Computed values

In1 Mo3 O9 (P6mm, No. 183) / DFT-r2SCAN / DOS within ~0.4 eV of E_F: 0.203 states/eV per atom / spin polarization near the Fermi level: 67.69 % / maximum spin magnetic moment on a single atom: 0.326 Bohr magnetons
MnP-type MoAs, under biaxial strain of +1% in the (001) plane / DFT-HSE06 / cell volume per atom: 16.1 Å³/atom
Y3Sc2InN6 (Pmm2) / DFT-r2SCAN / cell volume per atom: 13.3 Å³/atom
BeZn4Se5 (I-4) / DFT-HSE06 / mass density: 5.080 g cm⁻³ / ⟨d_NN⟩: 2.352 angstrom / unit-cell parameter a: 8.820 angstrom / lattice parameter c: 5.591 angstrom / avg. NN distance at the Zn site (4 neighbors): 2.463 angstrom
HfSnMgN (Cmcm) / rVV10 / lowest Γ-point phonon frequency excluding acoustic modes (imaginary reported as negative): -228.8 1/cm
Cs2NaLi2Br5 (P1), -3% uniaxial strain along [100] / DFT-r2SCAN / theoretical energy gap: 5.02 eV
C2H5N3O3 (Cc, No. 9), under 2 GPa / HISS / average electron effective mass: 1.93 m₀
ordered Hf0.5Zr0.5IrCoIn (P-4m2, No. 115), (001) biaxial strain, ε_∥ = -2.4%, ε_⊥ = 0 / v2-sregTM / magnetic moment per atom: 0.25 μB per atom
O8 Ta3 (Pmma, No. 51) / DFT-r2SCAN / longest O bond length in the first coordination shell: 2.121 angstrom
In2Ga2SSe3 (Pm), -1.2% biaxial strain in the (001) plane / HSE06+D3 / theoretical minimum direct band gap: 1.836 eV / hole effective mass m_h* harmonically averaged over directions: 0.390 m₀
As3 O2 Se3 (I4/mmm, No. 139) / r²SCAN+D3(BJ) / mass density: 5.781 g cm⁻³ / ⟨d_NN⟩: 2.284 angstrom / unit-cell parameter a: 3.669 angstrom / lattice parameter c: 42.13 angstrom / mean first-shell distance ⟨R⟩ for the As site: 2.315 angstrom
F6 Ir1 Zn1 (R-3, No. 148) / SevenNet-l3i5 (machine-learned potential) / Hill shear modulus: 8.57 GPa / modulus of elasticity (Hill average): 22.57 GPa / C11: 29.96 GPa / C12: 6.57 GPa / C13: 19.09 GPa / C33: 54.77 GPa
C3H5N3O8 (Cmc2_1, No. 36), under 4 GPa / rVV10 / cell volume per atom: 8.7 Å³/atom [measured: C3H5N3O8 (Cmc21) at ambient pressure: volume = 10.48 Å³/atom (293 K, diffraction)]
Al3 Fe1 Ir4 (P4/mmm, No. 123) / DFT-HSE06 / C13: 183.8 GPa / C33: 390.4 GPa / C44: 150.9 GPa / maximum spin magnetic moment on a single atom: 3.719 Bohr magnetons / polycrystalline Poisson's ratio ν (Hill average): 0.298 / longitudinal sound velocity v_l (polycrystalline): 5.407 km s⁻¹
Cs1 Se2 Ti1 (C2/c, No. 15), (100) biaxial strain, ε_∥ = -3%, ε_⊥ = 0 / MGGAC / maximum spin magnetic moment on a single atom: 0.906 Bohr magnetons
Br3 I3 Rb2 Zr1 (R-3m, No. 166) / DFT (LDA) / theoretical energy gap: 1.83 eV
ordered AgCNTe0.75S0.25 (Pm, No. 6), under biaxial strain of +1.5% in the (001) plane / DFT-r2SCAN / strong-absorption onset (α = 10 μm⁻¹): 3.063 eV / optical reflectivity at a wavelength of 589 nm: 16.83 % / refractive index n (λ = 589 nm): 2.391 / refractive index n (λ = 193 nm): 1.741 / imaginary refractive index (193 nm): 0.958
Ga3 La1 Ni1 (I4mm, No. 107) / MS-B86bl / DOS within ~0.2 eV of E_F: 0.487 states/eV per atom
Ba1 Br6 Si1 (Fm-3m, No. 225) / PET-MAD-S 1.6 (machine-learned potential) / Hill shear modulus: 6.53 GPa / modulus of elasticity (Hill average): 17.80 GPa / C11: 52.31 GPa / C12: 6.50 GPa / C44: 1.78 GPa / polycrystalline Poisson's ratio ν (Hill average): 0.364
F4 Gd3 S2 (I4/mmm, No. 139), under uniaxial strain of +1.5% in the [001] direction / DFT-PBEsol / magnetic moment per atom: 2.26 μB per atom
V3WFe2 (P4/mmm), on the lattice of Ta3WFe2 / PBEsol+DMFT / long-time d-shell moment in the paramagnet (maximum over sites): 1.072 Bohr magnetons / maximum short-time (τ = 0) d-shell moment: 2.078 Bohr magnetons / m*/m_band: 2.263
Cr1 N4 Ru1 W2 (P3m1, No. 156) / SevenNet-0 (machine-learned potential) (remark: without LO-TO splitting) / highest Γ-point phonon frequency: 789 1/cm
1T-NbSe2 (P-3m1, No. 164), under uniaxial strain of +2.4% in the [1-100] direction / r²SCAN+D3(BJ) / unit-cell parameter a: 3.541 angstrom / lattice parameter c: 6.210 angstrom / mass density: 6.270 g cm⁻³ / ⟨d_NN⟩: 2.601 angstrom / d_min(Nb–first shell): 2.601 angstrom / longest Nb bond length in the first coordination shell: 2.612 angstrom [measured: unstrained NbSe2 (1T, P-3m1): a = 3.53, c = 6.29 Å; unstrained NbSe2 (2H, P63/mmc): density = 6.3 g/cm³]
CdHgGe2P3As (P1) / DFT-r2SCAN / cell volume per atom: 23.1 Å³/atom